{"compound": "Ba4Y2ScSbSe10", "space_group": "Cm", "method": "PET-OMat-S (machine-learned potential)", "lowest Γ-point phonon frequency excluding acoustic modes (imaginary reported as negative) [cm-1]": 24.26}
{"compound": "TaVC", "space_group": "P3m1", "method": "DFT (PBE)", "formation energy per atom [eV atom⁻¹]": -0.53}
{"compound": "H4CoO2BrCl", "space_group": "Cm, monoclinic", "system": "FM spin arrangement", "method": "TPSS", "average volume per atom [A^3/atom]": 14.5}
{"compound": "Be2ZnF6", "space_group": "C222, orthorhombic", "system": "(001) biaxial strain, ε∥ = +2.4%, ε⊥ = 0", "method": "DFT (PBEsol)", "remark": "doubtful", "orientationally averaged effective hole mass (harmonic average) [m_0]": 4.181}
{"compound": "TiGeO4", "space_group": "Cmmm, orthorhombic", "system": "ε_biax = -1.6% in the (001) plane", "method": "B3LYP", "calculated minimum direct band gap [eV]": 3.092}
{"compound": "WMo", "space_group": "Cmmm", "system": "+2% biaxial strain in the (010) plane, other dimensions held", "method": "DFT (r2SCAN)", "N(E) within ~0.2 eV of EF [states/eV per atom]": 0.490, "mean carrier speed at the Fermi energy [10⁵ m/s]": 7.865, "E_strained − E_unstrained [meV/atom]": 24.85, "⟨σ∥⟩ (tension positive) [GPa]": 12.21}
{"compound": "tin antimonide", "space_group": "P6/mmm, hexagonal", "expt.": "SnSb (Fm-3m): volume 28.79 Å³/atom (diffraction)", "method": "PET-OMat-S (machine-learned potential)", "average volume per atom [A^3/atom]": 28.9}
{"compound": "Sr2In2AlPb", "space_group": "P3m1, trigonal", "method": "DFT (PBEsol)", "N(E) within ~0.2 eV of EF [states/eV per atom]": 0.545}
{"compound": "Heusler FeCo2In", "space_group": "Fm-3m, cubic", "system": "(001) biaxial strain, ε∥ = +3%, ε⊥ = 0", "method": "DFT (PBEsol)", "remark": "doubtful", "N(E) within ~0.2 eV of EF [states/eV per atom]": 0.412, "DOS spin polarization near EF [%]": 3.83}
{"compound": "Ni2OSI2", "space_group": "Pmm2, orthorhombic", "system": "+1.2% [010]/[001] shear strain", "method": "rev-vdW-DF2", "average nearest-neighbor distance [angstrom]": 2.349, "min. S–1NN distance [angstrom]": 2.243, "longest S bond length in the first coordination shell [angstrom]": 2.352}
{"compound": "Ti2S", "space_group": "P-3m1, trigonal", "method": "DFT (PBE)", "N(E) within ~0.2 eV of EF [states/eV per atom]": 0.535, "mean carrier speed at the Fermi energy [10⁵ m/s]": 2.213}
{"compound": "NbTi3O8", "space_group": "P2/m", "system": "+2% biaxial strain in the (010) plane", "method": "DFT (PBE)", "calculated band gap [eV]": 0.00}
{"compound": "ordered BaZr0.5Ti0.5O3", "space_group": "P4mm, tetragonal", "system": "in the Pb2ZrTiO6 lattice", "method": "DFT (PBE)", "remark": "without LO-TO splitting", "highest phonon wavenumber at q = 0 (without LO–TO splitting) [cm-1]": 775}
{"compound": "V2Ru2O7", "space_group": "Fd-3m, cubic", "method": "PBE+U", "average volume per atom [A^3/atom]": 10.6}
{"compound": "CdGeAs4P2", "space_group": "P-6m2, hexagonal", "system": "external pressure of 12 GPa", "method": "DFT (PBEsol)", "a-axis lattice constant [angstrom]": 3.461, "cell length c [angstrom]": 12.86, "density ρ [g/cc]": 6.804, "average nearest-neighbor distance [angstrom]": 2.511, "min. Ge–1NN distance [angstrom]": 2.598, "longest Ge bond length in the first coordination shell [angstrom]": 2.598}
{"compound": "ordered AlP0.5Sb0.5", "space_group": "P-4m2, tetragonal", "method": "DFT (PBE)", "calculated minimum direct band gap [eV]": 0.647}
{"compound": "zinc-blende InSb", "space_group": "F-43m", "system": "+3% biaxial strain in the (001) plane", "expt.": "unstrained InSb (F-43m): volume 33.98 Å³/atom (diffraction)", "method": "revTPSS", "average volume per atom [A^3/atom]": 35.9}
{"compound": "Fe2Pt3Ni3", "space_group": "Pmm2, orthorhombic", "method": "DFT (PBEsol)", "magnetization M [μB/atom]": 1.19}
{"compound": "Na4HgSb2", "space_group": "R-3m", "method": "DFT (PBEsol)", "electron effective mass m* [m_0]": 0.17}
{"compound": "Fe8Co5Pd3", "space_group": "Cmm2", "system": "-3% biaxial strain in the (001) plane", "method": "EAM (force field)", "remark": "doubtful: it relaxed to a cell whose proportions differ from the given one's by over 8%", "average volume per atom [A^3/atom]": 11.6}
{"compound": "In2SnSiO7", "space_group": "Cm, monoclinic", "method": "DFT (PBEsol)", "calculated minimum direct band gap [eV]": 2.066}
{"compound": "ZnSn2O3", "system": "sheet", "method": "DFT (LDA)", "IP [eV]": 5.16}
{"compound": "rock-salt lead monotelluride", "system": "uniaxial strain ε = +2.4% along [001]", "expt.": "unstrained PbTe (Fm-3m): band gap 0.3 eV (298 K)", "method": "PBE0@PBE", "calculated band gap [eV]": 1.61}
{"compound": "Ru2CoAl3", "space_group": "P-3m1, trigonal", "method": "rev-vdW-DF2", "N(E) within ~0.2 eV of EF [states/eV per atom]": 0.675}